According to DFT-PBE, AlInCu(1 1 0) [F-43m] (10.8 Å film) has a calculated bandgap of 0.0 eV.
At the RPBE level, hcp Pt(11-20) (8.3 Å film) shows a calculated bandgap of 0.0 eV. Experimentally, bulk Pt (Fm-3m) has a band gap of 0 eV (a metal, no gap).
According to DFT (LDA), a two-dimensional crystal of FeCuCl4 [C2/m] (1 layer) has a calculated bandgap of 0.0 eV.
According to hybrid DFT (HSE06), a two-dimensional crystal of ordered WS1.5Se0.5 [Cm] (2 layers) has a calculated bandgap of 1.8 eV.
According to PBE0, HfSn2SiO8 [P-1] has a calculated bandgap of 4.7 eV.
According to DFT-PBEsol, the (0001) surface of Pd3Zn [P63/mmc] (4.5 Å film) has a calculated bandgap of 0.0 eV.
At the HSE06@PBE level, ordered Sn0.25Si0.75(11-20) [R3m] (8.1 Å film, hydrogen-capped) shows a calculated bandgap of 1.8 eV.
According to GLLB-SC, Cd2HgF6 [Immm] has a calculated bandgap of 4.6 eV.
According to optB86b-vdW, ordered Ge0.75Si0.25 [P3m1] has a calculated bandgap of 0.0 eV.
According to HSE06@PBE, the (110) surface of C [Fd-3m] (20.1 Å film, hydrogen-capped) has a calculated bandgap of 2.7 eV. Measurements on bulk C (diamond, Fd-3m) find a band gap of 5.3 eV (298 K).
According to DFT-PBE, LiCl [I4/mmm] has a calculated bandgap of 6.3 eV. Experiment gives LiCl (rock salt, Fm-3m) a band gap of 9.4 eV (mostly low-temperature values).
At the DFT (r2SCAN) level, InTlLi5(11-20) [R3m] (9.1 Å film) shows a calculated bandgap of 0.0 eV.
At the rev-vdW-DF2 level, a two-dimensional crystal of GeBi2S2Te2 [R3m] (2 layers) shows a calculated bandgap of 0.0 eV.
At the DFT-PBEsol level, the (0 1 0) surface of bismite (Bi2O3) (16.2 Å film) shows a calculated bandgap of 2.0 eV. In the lab, bulk Bi2O3 (P21/c) shows a band gap of 2.8 eV (approximate).
At the HSE06+D3(BJ) level, rutile MgF2 [P42/mnm] shows a calculated bandgap of 9.3 eV. Experiment gives it a band gap of 12.4 eV (reflectance).
At the DFT (LDA) level, Co2C(1 0 0) [Pnnm] (4.3 Å film) shows a calculated bandgap of 0.0 eV.
At the revPBE level, C40 MoSi2(0001) (4.4 Å film) shows a calculated bandgap of 0.0 eV.
At the hybrid DFT (HSE06) level, Si(1 1 1) (9.5 Å film, hydrogen-capped) shows a calculated bandgap of 1.8 eV. When bulk Si (diamond structure, Fd-3m) is measured, the band gap is 1.1 eV (0 K).
At the DFT (r2SCAN) level, ordered W0.75Mo0.25(0 1 0) [Cmmm] (6.7 Å film) shows a calculated bandgap of 0.0 eV.
At the HSE06@PBE level, ZnSiN2(11-20) [R3m] (7.7 Å film) shows a calculated bandgap of 2.5 eV.
According to HSE06@PBE, ordered Mg0.5Zn0.5O(11-20) [P-6m2] (3.5 Å film) has a calculated bandgap of 3.1 eV. Measurements on Mg0.5Zn0.5O (alloy) find a band gap of 4.5 eV (film).
At the HSE06@PBE level, MoWO6 [P4mm] shows a calculated bandgap of 1.8 eV.
According to DFT-PBE, the (100) surface of RuO2 [P42/mnm] (6.7 Å film) has a calculated bandgap of 0.0 eV. As measured, bulk RuO2 (rutile, P42/mnm) has a band gap of 0 eV (metallic, no gap).
At the DFT-PBE level, a (110) film of KNaH2 (about 10 Å thick ({100} on the underlying cubic axes)) shows a calculated bandgap of 2.8 eV.